Simulation summary

formula, space group, system, method, remark, result, expt.
GeSi5N8, Pm, -, DFT-r2SCAN, -, V/N 10.7 Å³ per atom, -
LiAlI4, -, nanosheet, AM05, -, IP 5.62 eV, -
cubic LaAlO3, -, -, DFT-PBEsol, -, calculated band gap 3.35 eV, "LaAlO3 (perovskite, R-3c): band gap = 5.6 eV"
1T-HfS2, P-3m1, -, DFT (LDA), -, mh* (harmonic average over directions) 0.647 m_0, -
TaMnCoAl, F-43m, -, SevenNet-0 (machine-learned potential), -, G_Hill 54.81 GPa; Hill-averaged Young's modulus 150.4 GPa; stiffness matrix element C11 241.3 GPa; stiffness matrix element C12 173.1 GPa; stiffness matrix element C44 75.35 GPa; VRH Poisson's ratio 0.372, -
Y2GeSnO7, Cm, -, DFT-PBE, -, CBM effective mass 0.46 m_0, -
PtCuAsS2, Cmc2_1, uniaxially strained by +1.2% along [010], DFT-r2SCAN, -, strain energy per atom 1.036 meV per atom; longitudinal stress in uniaxial tension (+) or compression (−) 1.526 GPa, -
Tl2AuInCl6, P-3m1, -, MACE-MPA-0 (machine-learned potential), -, V/N 32.0 Å³ per atom, -
Ge3Si3N8, Pm, +2% biaxial strain in the (010) plane, DFT-PBEsol, -, maximum distance from N to its first-shell neighbors 1.899 Å; εzz (z normal to the (010) plane) -0.781 %, -
RbCaV3O9, P-6c2, -, DFT-r2SCAN, -, maximum site-projected spin moment 0.000 μ_B, -
Hf2CN, C2, -, DFT-PBE, -, N(E) within ~0.4 eV of EF 0.232 states/eV per atom, -
zinc-blende ZnO, -, -, DFT (LDA), -, bulk elastic modulus 163 GPa, "ZnO (zincite, P63mc): bulk modulus = 142.6 GPa (single crystal, 298 K, adiabatic, constant electric field)"
GaAlPAs, Pmm2, -, DFT (LDA), -, V/N 21.3 Å³ per atom, -
zinc-blende ZnSe, F-43m, under biaxial strain of +2.4% in the (001) plane, PBEsol0, -, calculated min. direct gap 2.487 eV, "unstrained ZnSe (F-43m): band gap = 2.58 eV (298 K, direct)"
InPGe, P63/mmc, -, PBE+D3, doubtful, N(E) within ~0.2 eV of EF 0.434 states/eV per atom, -
CrMn6SbO12, C2/m, -, PBE+U, -, net spin moment 1.35 μB per atom, -
InGa4AlAs6, P3m1, uniaxially strained by -1% along [0001], DFT-PBEsol, -, lattice parameter a 4.047 Å; c lattice constant 19.84 Å; ρ_calc 5.136 g/cm3; average nearest-neighbor distance 2.458 Å; d_min(As–first shell) 2.438 Å; maximum distance from As to its first-shell neighbors 2.613 Å, -
ordered Mg0.5Cd0.5HfO3, Pmn2_1, -, DFT-PBE, -, CBM effective mass 0.41 m_0, -
3R-WSe2, -, -, DFT (LDA), doubtful: it includes the strain energy of another functional's geometry, formation energy -0.54 eV/atom, "WSe2 (P63/mmc): formation enthalpy = -190 kJ/mol, or -0.64 eV per atom (at 298 K)"
Sn3SiGe2, Imm2, under biaxial strain of -2% in the (001) plane, DFT-PBE, -, strain energy per atom 6.234 meV per atom; direction-averaged in-plane stress σip (positive for tension) -1.736 GPa, -
CsN3, P4/mmm, -, PET-OMAD-S (machine-learned potential), -, stiffness matrix element C11 25.76 GPa; stiffness matrix element C12 10.23 GPa; stiffness matrix element C13 12.05 GPa; stiffness matrix element C33 48.77 GPa; stiffness matrix element C44 0.16 GPa, -
ordered In0.4Ga0.2Al0.4N, R3m, -, DFT (LDA), -, formation energy -0.84 eV/atom, -
Ba2TiNbO6, P4/mmm, uniaxially strained by -2% along [100], vdW-DF-cx, -, calculated band gap 0.00 eV, -
LaBi2FeO6, R3, pressurized to 15 GPa, PBE0, -, calculated band gap 3.93 eV, -
PbSi5N8, R-3m, -, MACE-MPA-0 (machine-learned potential), -, G_Hill 164.8 GPa; Hill-averaged Young's modulus 396.3 GPa; stiffness matrix element C11 505.8 GPa; stiffness matrix element C12 128.2 GPa; stiffness matrix element C13 88.91 GPa; stiffness matrix element C33 396.0 GPa, -
NbWAl10, P312, -, DFT (LDA), doubtful, N(E) within ~0.4 eV of EF 0.305 states/eV per atom, -
Ni4SiHf3, Pm, -, PET-OMat-S (machine-learned potential), -, formation energy -0.49 eV/atom, -
Zn6S5Te, Cm, -, Stillinger-Weber (force field), -, G_Hill 31.70 GPa; Hill-averaged Young's modulus 84.96 GPa, -
ordered Si0.5Ge0.5, Cm, -, Tersoff (force field), -, G_Hill 55.84 GPa; Hill-averaged Young's modulus 137.8 GPa, -
MoS3, -, nanosheet, HSE03, -, calculated band gap 1.80 eV, -
ScGe2TaO6, Pmm2, -, DFT-PBEsol, -, ρ_calc 5.922 g/cm3; average nearest-neighbor distance 1.943 Å; lattice parameter a 3.853 Å; lattice parameter b 7.883 Å; c lattice constant 4.313 Å; mean distance between the germanium site and the 6 closest atoms 2.405 Å, -
CaYb, Pmmn, uniaxially strained by -2.25% along [100], PET-OMat-S (machine-learned potential), doubtful: it relaxed to a cell whose proportions differ from the given one's by over 8%, strain energy per atom 1.770 meV per atom; longitudinal stress in uniaxial tension (+) or compression (−) -0.777 GPa, -